Simulation summary

[PET-OMat-S (machine-learned potential)] Ta3W6Mo2 (C2/m): lowest zone-center optical phonon frequency (negative if imaginary) = 57.87 cm-1
[DFT-LDA] Fe9Co2Ni (No. 123): net magnetization = 2.19 μ_B/atom
[BLYP] LaOs2Hg2C (P4/mmm) (remark: doubtful: it includes the strain energy of another functional's geometry): formation energy per atom = -0.06 eV per atom
[r2SCAN+rVV10] Si2H2Cl4 (No. 14), at 4 GPa: lowest zone-center optical phonon frequency (negative if imaginary) = 55.47 cm-1
[DFT (PBEsol)] Sr2BiPO6 (Cmc21), on the lattice of Ca2BiPO6: average electron effective mass = 0.93 m_e
[PBEsol+SOC] MnPtNi2 (P4/mmm) (remark: doubtful): net magnetization = 1.15 μ_B/atom
[r2SCAN meta-GGA] NaCrF6 (No. 225): atomic volume = 16.2 Å3/atom
[HSE06 hybrid DFT] CrPt (No. 51) (remark: not the ground state; doubtful: it includes the strain energy of another functional's geometry): formation energy per atom = 0.37 eV per atom
[HLE17] C13H16Ru (No. 19): computed minimum direct energy gap = 3.327 eV
[HSE06 hybrid DFT] Ca4Bi2O (I4/mmm): atomic volume = 26.6 Å3/atom
[DFT-LDA] Sr3Cr2O8 (No. 166): density of states N(E) averaged over approximately EF ± 0.4 eV = 0.394 states/eV per atom, spin polarization near the Fermi level = 92.13 %, maximum site-projected spin moment = 0.827 Bohr magnetons
[r2SCAN meta-GGA] GaAl4PSb4 (R3m): atomic volume = 27.5 Å3/atom
[DFT (PBEsol)] Fe2Pt (No. 12): net magnetization = 1.90 μ_B/atom
[EAM (force field)] Co3AgAu3 (I4mm): bulk modulus B = 160 GPa
[HSE06+D3] CS14 (R-3m): atomic volume = 27.9 Å3/atom; vs experimental value: volume 25.30 Å³/atom (diffraction)
[r2SCAN meta-GGA] ZrPd5Zn (No. 123): computed Eg = 0.00 eV
[SCAN] B2 TiCo (No. 221): computed Eg = 0.00 eV; vs experimental value: band gap 0 eV (a metal, no gap)
[TASK] Cd3PbS3Se (No. 38): absorption edge at α = 10 μm⁻¹ = 3.327 eV, reflectance R at λ = 589 nm = 16.40 %, optical constant n at 589 nm = 2.361, k at 589 nm = 0.000, optical constant n at 193 nm = 2.422, k at 193 nm = 1.727
[PBEsol+SOC] CrMn2I6 (C2/m): net magnetization = 1.55 μ_B/atom
[DFT-LDA] InSbSe2 (No. 160): atomic volume = 27.0 Å3/atom
[r2SCAN+SOC] Zr4HfAlN6 (No. 12): density of states N(E) averaged over approximately EF ± 0.4 eV = 0.254 states/eV per atom
[DFT-LDA] CaLaMn4As4 (No. 123): density of states N(E) averaged over approximately EF ± 0.2 eV = 1.165 states/eV per atom, spin polarization near the Fermi level = 17.45 %, maximum site-projected spin moment = 2.551 Bohr magnetons
[AM05] Au3Ni4In2 (C2/m), +2% biaxial strain in the (001) plane: density of states N(E) averaged over approximately EF ± 0.2 eV = 0.623 states/eV per atom
[B3LYP] In5AlP5Sb (No. 25): computed minimum direct energy gap = 1.260 eV